formula & symmetry & system & theory & remark & result & lab value \\
\hline
C-type Lu2Si2O7 & - & +1.5% equibiaxial strain in (100) & r2SCAN & - & calculated minimum direct band gap 5.295 eV & unstrained Lu2Si2O7 (C2/m): optical gap 7.15 eV (10 K, exciton peak in synchrotron VUV luminescence excitation) \\
hexagonal diamond Si & - & +1.5% equibiaxial strain in (10-10) & WC & - & volume 21 Å^3/atom & unstrained Si (Fd-3m): volume 20.02 Å³/atom (298 K, diffraction) \\
RbCuS & I4/mmm & I-4m2 starting geometry & r2SCAN+D4 & - & formation enthalpy -0.8 eV/atom & - \\
GaAlNP & P3m1 & - & r2SCAN & - & a-axis length 3.516 Å; c 5.792 Å; D_calc 3.794 g/cm3; mean nearest-neighbour distance 2.034 Å; shortest N–X distance (X in the first shell) 1.881 Å; maximum first-shell bond length around nitrogen 2.113 Å & - \\
Pt3Pd3Ag3In2Ga & Cmm2 & - & PBEsol & without LO-TO splitting & highest-frequency Γ mode without LO–TO splitting 202 1/cm & - \\
Nb3Pd & Pm-3n & - & PBEsol & - & electronic density of states near the Fermi level (within about 0.2 eV) 1.171 states/eV per atom; G_Hill 76.37 GPa; VRH Young's modulus 203.6 GPa; elastic constant C11 369.4 GPa; elastic constant C12 120.5 GPa; elastic constant C44 54.49 GPa & - \\
ordered AlAs0.75Sb0.25 & Pmm2 & +1% equibiaxial strain in (001) & r2SCAN+rVV10 & - & volume 24 Å^3/atom & - \\
Nb2MoRu4Ir & P4/mmm & - & HSE06 & - & formation enthalpy -0.2 eV/atom & - \\
Sc2CuAg & P4/mmm & - & LDA & - & volume 17 Å^3/atom & - \\
CsRbZnSe & F-43m & lattice parameters set to CsRbZnTe values & HSE06 & - & calculated minimum direct band gap 2.505 eV & - \\
ordered PbCdS1.5Te0.5 & Pm & - & HISS & - & calculated minimum direct band gap 2.296 eV & - \\
Y2In2Se & R-3m & - & PBEsol & - & bulk modulus K 68 GPa & - \\